Simulation summary

At the LDA level, a neutral Sr_{Ba} center in cubic WCoSrBaO6 (space group #216) (40-site supercell) (remark: not the ground state) shows a density of states within about 0.4 eV of the Fermi level of 0.343 states/eV per atom, a spin polarisation near the Fermi level of -90.95 %, a net spin moment of the cell of 12 μB and a largest spin moment on one atom of 2.531 μB.

According to r²SCAN, orthorhombic Sn3RuFe2 (space group #74) has a density of states within about 0.4 eV of the Fermi level of 0.553 states/eV per atom, a spin polarisation near the Fermi level of -23.72 % and a largest spin moment on one atom of 2.585 μB.

According to r²SCAN+rVV10, a Zn_{Au} center (10-fold site) in tetragonal Au5MgAs (space group #123) (site fraction 1/20) has a density of states within about 0.4 eV of the Fermi level of 0.339 states/eV per atom.

According to HSE06, a neutral Bi interstitial in Y4BiAs2Se (space group P2/m) (32-atom cell) has a density of states within about 0.4 eV of the Fermi level of 0.222 states/eV per atom.

At the r²SCAN level, a neutral v_{Ag} center in rhombohedral Ag6TeO8 (space group #148) (30-site supercell) shows a density of states within about 0.4 eV of the Fermi level of 0.375 states/eV per atom.

At the PBEsol level, S substituting for Se (site 2 of 2) in Y4InSe3 (space group I4/mmm) (1 in 15) shows a density of states within about 0.4 eV of the Fermi level of 0.325 states/eV per atom.

According to PBEsol, rhombohedral TbC3O6H3 (space group #160) has a density of states within about 0.4 eV of the Fermi level of 0.433 states/eV per atom, a spin polarisation near the Fermi level of -100 % and a largest spin moment on one atom of 5.869 μB. In the lab, TbC3O6H3 (R3m) shows an ordered moment of 8.86 μB (for Tb, 1.5 K, neutron powder diffraction in a 3 T field).

According to HSE06, tetragonal Au4Ta (space group #87) has a density of states within about 0.4 eV of the Fermi level of 0.488 states/eV per atom.

At the TM level, an Ag_{Rh} center in hexagonal Rh6B2Sn3Bi2 (space group #189) (site fraction 1/12) shows a density of states within about 0.4 eV of the Fermi level of 0.456 states/eV per atom.

At the PBEsol level, a B_{C} center in rock salt niobium monocarbide (space group #225) (site fraction 1/16) shows a density of states within about 0.4 eV of the Fermi level of 0.363 states/eV per atom.

According to r²SCAN+SOC, a Pd_{Pt} center in cubic Cu4PtTi (space group #216) (doped with 12.5% palladium) has a density of states within about 0.4 eV of the Fermi level of 0.476 states/eV per atom.

At the WC level, orthorhombic AlRu4Hf3 (space group #47) shows a density of states within about 0.4 eV of the Fermi level of 0.354 states/eV per atom.

According to r²SCAN+SOC, trigonal Pd2PtHfTe8 (space group #156) has a density of states within about 0.4 eV of the Fermi level of 0.394 states/eV per atom.

At the HISS level, vanadium replacing Hf (site 2 of 2) in trigonal Ti3ZrHf2N6 (space group #156) (site fraction 1/8) (remark: doubtful: the average over energy may be far from the value at the Fermi level itself, and can even change the other way) shows a density of states within about 0.4 eV of the Fermi level of 0.229 states/eV per atom.

At the PBEsol level, a Cd_{Fe} center in B2 FeCo (space group #221) (site fraction 1/16) shows a density of states within about 0.4 eV of the Fermi level of 0.782 states/eV per atom, a spin polarisation near the Fermi level of -58.89 %, a net spin moment of the cell of 68.39 μB and a largest spin moment on one atom of 2.768 μB.

According to PBEsol, a neutral v_{P} center in monoclinic La6SiP2S3 (space group #12) (36-site supercell) (remark: doubtful: it relaxed to a cell whose proportions differ from the given one's by over 8%) has a density of states within about 0.4 eV of the Fermi level of 0.446 states/eV per atom.

According to optB88-vdW, a Ti_{Hf} center (next to 4 C and 2 N) in tetragonal NbHf2CN2 (space group #107) (site fraction 1/10) has a density of states within about 0.4 eV of the Fermi level of 0.319 states/eV per atom.

According to PBEsol, a Ti_{Ca} center in tetragonal PtZnCaGe2 (space group #119) (site fraction 1/5) has a density of states within about 0.4 eV of the Fermi level of 0.308 states/eV per atom.

According to r²SCAN, a neutral Sn interstitial in MgLaSn (space group P31m) (27-atom cell) has a density of states within about 0.4 eV of the Fermi level of 0.530 states/eV per atom.

According to HSE12s, a neutral v_{Hf} center (11-fold site) in hexagonal Hf2Ge (space group #189) (27-site supercell) has a density of states within about 0.4 eV of the Fermi level of 0.527 states/eV per atom.

At the r²SCAN level, a Ge_{Si} center in hexagonal NiHf6Si2 (space group #189) (site fraction 1/6) shows a density of states within about 0.4 eV of the Fermi level of 0.799 states/eV per atom.

According to rVV10, a neutral v_{W} center in hexagonal MoW2TaSe8 (space group #187) (36-site supercell) has a density of states within about 0.4 eV of the Fermi level of 0.463 states/eV per atom.

At the optB86b-vdW level, trigonal NbTa4Ti3C4 (space group #156) shows a density of states within about 0.4 eV of the Fermi level of 0.679 states/eV per atom.

At the r²SCAN level, a neutral O_{i} center in tetragonal Au3Pt12V (space group #123) (32-site supercell) shows a density of states within about 0.4 eV of the Fermi level of 0.963 states/eV per atom.

At the r²SCAN level, a P_{C} center (site 3 of 3) in trigonal Nb5TaC6 (space group #164) (site fraction 1/24) shows a density of states within about 0.4 eV of the Fermi level of 0.320 states/eV per atom.

At the PBEsol level, orthorhombic Al4Mo11Nb (space group #38) shows a density of states within about 0.4 eV of the Fermi level of 0.415 states/eV per atom.

According to GFN1-xTB (tight binding), a Nb_{Ti} center (3-fold site) in epsilon-titanium monoxide (site fraction 1/18) (remark: doubtful: the average over energy may be far from the value at the Fermi level itself, and can even change the other way) has a density of states within about 0.4 eV of the Fermi level of 1.628 states/eV per atom.

According to LDA, cubic Al8Fe5 (space group #217) has a density of states within about 0.4 eV of the Fermi level of 0.616 states/eV per atom, a spin polarisation near the Fermi level of -50.20 % and a largest spin moment on one atom of 1.665 μB.

According to r²SCAN+D3(BJ)-ATM, a neutral Zr vacancy (site 1 of 2) in CaSc2Zr3N6 (space group P-1) (36-atom cell) has a density of states within about 0.4 eV of the Fermi level of 0.122 states/eV per atom.

According to LAK, tetragonal Ti5SbP2 (space group #140) has a density of states within about 0.4 eV of the Fermi level of 0.586 states/eV per atom.

According to LDA, Pb substituting for Bi in U3Bi4 (space group I-43d) (12.5% Pb) has a density of states within about 0.4 eV of the Fermi level of 3.080 states/eV per atom, a spin polarisation near the Fermi level of 76.72 %, a net spin moment of the cell of 12.35 μB and a largest spin moment on one atom of 2.011 μB.

At the r²SCAN+rVV10 level, monoclinic Y6SbTe3S2 (space group #12) shows a density of states within about 0.4 eV of the Fermi level of 0.399 states/eV per atom.